Computed values

DD-r2SCANH run on tetragonal zircon BVO, In-for-Bi substitution (In_Bi), 1 in every 8 substituted finished: calculated largest energy gap near the Fermi level = 4.349 eV, calculated E_gap (HOMO-LUMO) = 4.349 eV
r2SCAN+D3(BJ)-ATM run on InSbCl₆ [No. 149] finished: calculated largest energy gap near the Fermi level = 3.081 eV, calculated E_gap (HOMO-LUMO) = 3.081 eV
r2SCANh run on RbZn₂BO₃Cl₂ [No. 155], Hg-for-B substitution (HgB), 1 in every 4 substituted finished: calculated largest energy gap near the Fermi level = 2.925 eV, calculated E_gap (HOMO-LUMO) = 1.608 eV, M_tot per cell = 1 μ_B, maximum atom-resolved spin moment = 0.571 μ_B [observed: undoped RbZn2BO3Cl2 (R32): optical gap = 6.26 eV (UV absorption)]
HSE run on KCd₂Zn₂As₃ [No. 166] finished: calculated largest energy gap near the Fermi level = 0.525 eV, calculated E_gap (HOMO-LUMO) = 0.525 eV
vdW-DF-cx run on ordered Mg₀.₅Cd₀.₅In₂O₄ [No. 12], neutral In vacancy (VIn) (4-fold site), calculated in a cell of 28 atoms finished: calculated largest energy gap near the Fermi level = 0.427 eV, calculated E_gap (HOMO-LUMO) = 0.000 eV
M06-SX run on Hf₃S₂Se₃Te [No. 8], neutral Te-on-Se antisite (TeSe) (site 1 of 3), calculated in a cell of 27 atoms finished: calculated largest energy gap near the Fermi level = 0.900 eV, calculated E_gap (HOMO-LUMO) = 0.900 eV
HSE run on Ag₂HgSnTe₄ [No. 121] finished: calculated largest energy gap near the Fermi level = 0.271 eV, calculated E_gap (HOMO-LUMO) = 0.271 eV
DD-r2SCANH run on wolframite-type scandium niobate finished: calculated largest energy gap near the Fermi level = 5.865 eV, calculated E_gap (HOMO-LUMO) = 5.865 eV [observed: band gap = 4.8 eV (monoclinic wolframite-type, powder, UV-vis diffuse reflectance)]
SCAN run on K₂TeI₄ [No. 139], Se-for-I substitution (SeI), 1 in every 16 substituted finished: calculated largest energy gap near the Fermi level = 0.967 eV, calculated E_gap (HOMO-LUMO) = 0.519 eV
HSE run on BaPbCl₄ [No. 123], neutral Pb vacancy (VPb), calculated in a cell of 24 atoms (remark: doubtful: the moment doesn't fit the electron count, so bands are partly filled on this k-mesh) finished: calculated largest energy gap near the Fermi level = 4.297 eV, calculated E_gap (HOMO-LUMO) = 0.000 eV, M_tot per cell = 1.75 μ_B, maximum atom-resolved spin moment = 0.157 μ_B
r2SCAN+D3(BJ) run on Sb₄O₅Br₂ [No. 14], neutral interstitial H atom (Hᵢ), calculated in a cell of 44 atoms finished: calculated largest energy gap near the Fermi level = 2.510 eV, calculated E_gap (HOMO-LUMO) = 0.000 eV [observed: undoped Sb4O5Br2 (P21/c): band gap = 3.4 eV (powder, UV-vis absorption edge)]
HSE run on tetragonal LaVO4 [I41/amd], Zn substituting for V, 1 in 6 finished: calculated largest energy gap near the Fermi level = 2.898 eV, calculated E_gap (HOMO-LUMO) = 1.126 eV, M_tot per cell = 3 μ_B, maximum atom-resolved spin moment = 0.618 μ_B [observed: undoped LaVO4 (monoclinic monazite, P21/c): band gap = 3.5 eV (powder)]
TASK run on Cu2CdSiS4 [Pmn21] finished: calculated largest energy gap near the Fermi level = 2.143 eV, calculated E_gap (HOMO-LUMO) = 2.143 eV [observed: band gap = 2.45 eV (orthorhombic)]
r2SCAN0 run on zinc diarsenide [No. 98], neutral Zn vacancy (VZn), calculated in a cell of 24 atoms finished: calculated largest energy gap near the Fermi level = 1.354 eV [observed: undoped ZnAs2 (monoclinic, P21/c): band gap = 1.05 eV (exciton optical spectroscopy)]
HSE06+D3(BJ) run on BiI [P-1], neutral Bi vacancy (site 4 of 4), 32-atom cell finished: calculated largest energy gap near the Fermi level = 0.777 eV, calculated E_gap (HOMO-LUMO) = 0.000 eV [observed: BiI (C2/m): band gap = 0.14 eV (ARPES on cleaved)]
HSE run on Mg₂AgAlTe₄ [No. 121], Cd-for-Al substitution (CdAl), 1 in every 5 substituted finished: calculated largest energy gap near the Fermi level = 2.483 eV, calculated E_gap (HOMO-LUMO) = 0.000 eV